{"formula": "ordered Ta0.2Nb0.8N", "sg": "C2/m", "case": "at p = 10 GPa", "xc": "DFT (PBEsol)", "atomic volume [Å³/atom]": 10.2}
{"formula": "PZT 50/50", "sg": "Imm2", "xc": "DFT (PBEsol)", "atomic volume [Å³/atom]": 13.3}
{"formula": "Ni3Ag3Sn2", "sg": "Pm", "case": "+3.6% biaxial strain in the (001) plane", "xc": "DFT (PBEsol)", "computed energy band gap [eV]": 0.00}
{"formula": "HfGe3O8", "sg": "P-42m", "case": "lattice parameters set to HfSn3O8 values", "xc": "DFT (r2SCAN)", "average electron effective mass [m_0]": 0.17}
{"formula": "Al4Ga4P7As", "sg": "P3m1", "case": "under uniaxial strain of +1% in the [0001] direction", "xc": "GLLB-SC", "directional harmonic mean hole mass ⟨1/m_h*⟩⁻¹ [m_0]": 0.307}
{"formula": "In3PAs2", "sg": "C2221", "xc": "DFT (LDA)", "ΔE_f [eV per atom]": -0.22}
{"formula": "zinc silicon nitride", "sg": "P3m1", "case": "biaxial ε_∥ = +2.4%, (0001) plane", "xc": "DFT (LDA)", "remark": "without LO-TO splitting", "ω_max(Γ) [cm^-1]": 994}
{"formula": "gallium phosphate", "sg": "I-4", "xc": "DFT (PBEsol)", "atomic volume [Å³/atom]": 15.1, "measured": "GaPO4 (P3121): volume 12.60 Å³/atom (173 K, diffraction)"}
{"formula": "In4NPAs2", "sg": "R3m", "case": "under uniaxial strain of -4.5% in the [0001] direction", "xc": "MACE-MPA-0 (machine-learned potential)", "atomic volume [Å³/atom]": 24.7}
{"formula": "ZrRu6Si6 (zirconium ruthenium silicide)", "sg": "P6/mmm", "xc": "DFT (r2SCAN)", "remark": "doubtful", "magnetic moment [μB per atom]": 0.16}
{"formula": "Mo2Nb3N5 (molybdenum niobium nitride)", "sg": "R-3m", "xc": "PET-MAD-S 1.6 (machine-learned potential)", "K_0 [GPa]": 259}
{"formula": "ZrCrNbN3 (zirconium chromium niobium nitride)", "sg": "Imm2", "xc": "MACE-MPA-0 (machine-learned potential)", "atomic volume [Å³/atom]": 10.7}
{"formula": "PtSnS2Se2", "case": "two-dimensional (2D) nanosheet, under an in-plane biaxial strain of +2.4%", "xc": "hybrid DFT (HSE06)", "computed E_g (direct) [eV]": 1.928}
{"formula": "LaRu3Si2 (lanthanum ruthenium silicide)", "sg": "P6/mmm", "case": "initial structure: P63/m", "xc": "DFT (PBEsol)", "density [g cm⁻³]": 8.417, "mean distance to the closest neighbouring atom [Å]": 2.558, "length of lattice vector a [Å]": 5.623, "unit cell dimension c [Å]": 3.590, "minimum nearest-neighbour distance for Ru [Å]": 2.420, "measured": "a = 5.676, c = 3.558 Å (powder XRD at room temperature)"}
{"formula": "Hf4Co7Ge6", "sg": "Im-3m", "xc": "DFT (PBE)", "N(E) within ~0.4 eV of E_F [states/eV per atom]": 0.483}
{"formula": "Zn7S2Se5", "sg": "R3m", "case": "under uniaxial strain of +1.5% in the [0001] direction", "xc": "SevenNet-l3i5 (machine-learned potential)", "atomic volume [Å³/atom]": 22.8}
{"formula": "Ga3InSe2S2", "sg": "P3m1", "case": "under uniaxial strain of -1.5% in the [1-100] direction", "xc": "PBE0@PBE", "computed energy band gap [eV]": 2.52}
{"formula": "AlGaN2O8", "sg": "C2", "case": "biaxial ε_∥ = +1.6%, (001) plane", "xc": "DFT (PBE)", "longest Ga bond length in the first coordination shell [Å]": 1.929, "strain perpendicular to the (001) plane [%]": -1.169}
{"formula": "ordered Hg0.8Zn0.2Te", "sg": "I-4m2", "case": "biaxial ε_∥ = +0.75%, (110) plane", "xc": "PET-OMAD-S (machine-learned potential)", "energy relative to the unstrained structure [meV/atom]": 0.486, "mean in-plane stress σ_∥ (positive = tensile) [GPa]": 0.290}
{"formula": "PtNiSi2 (platinum nickel silicide)", "sg": "P21", "case": "biaxial ε_∥ = +3%, (001) plane", "xc": "CHGNet 0.3.0 (machine-learned potential)", "atomic volume [Å³/atom]": 14.1}
{"formula": "Th2Sb2SeS", "sg": "P21/m", "case": "at 3 GPa", "xc": "DFT (r2SCAN)", "atomic volume [Å³/atom]": 25.2}
{"formula": "hafnium disilicide", "sg": "Fm-3m", "xc": "DFT (PBEsol)", "N(E) within ~0.2 eV of E_F [states/eV per atom]": 0.742, "average v_F [10⁵ m/s]": 5.256, "relative energy E_rel (reference: Cmcm structure) [meV/atom]": 872.5}
{"formula": "TaInO2 (tantalum indium oxide)", "sg": "P-6m2", "xc": "PW91", "K_0 [GPa]": 104}
{"formula": "Au2O3I", "sg": "R-3m", "xc": "DFT (PBEsol)", "density [g cm⁻³]": 9.291, "mean distance to the closest neighbouring atom [Å]": 2.201, "length of lattice vector a [Å]": 6.719, "unit cell dimension c [Å]": 15.60, "⟨d⟩ from the I site to its 6 NNs [Å]": 3.021}